Calculated properties

rock-salt CaSe (Fm-3m) by r²SCAN → computed smallest direct gap 3.461 eV [experimental value: smallest direct gap 4.9 eV (NaCl type, single crystal, 2 K, direct gap at X point)]
monoclinic BiO2 (C2/c), under uniaxial strain of +2% in the [001] direction by HISS → computed smallest direct gap 3.262 eV, energy relative to the unstrained cell 1.072 meV/atom, uniaxial stress, positive in tension 0.856 GPa [experimental value: unstrained BiO2 (C2/c): optical gap 2.0 eV (at an unstated temperature)]
BaSrCaWO6 (F-43m), on the lattice of BaSrCaSeO6 by DD-r2SCANH → computed smallest direct gap 5.291 eV
tetragonal ordered AlP0.8As0.2 (I-4m2), under uniaxial strain of -1.2% in the [100] direction by HSE → computed smallest direct gap 2.289 eV
trigonal PbLaKF6 (P3) by DFT-LDA → computed smallest direct gap 4.991 eV
HfPtSi (F-43m), +1% uniaxial strain along [001] by GGA-PBEsol → computed smallest direct gap 2.114 eV
AgAlTe2 (P-4m2) by ωB97X → computed smallest direct gap 5.638 eV [experimental value: AgAlTe2 (I-42d): band gap 2.27 eV (300 K, room-temperature measurement quoted from Tell et al.)]
monoclinic ZnCa2O3 (Cc) by LMBJ → computed smallest direct gap 5.104 eV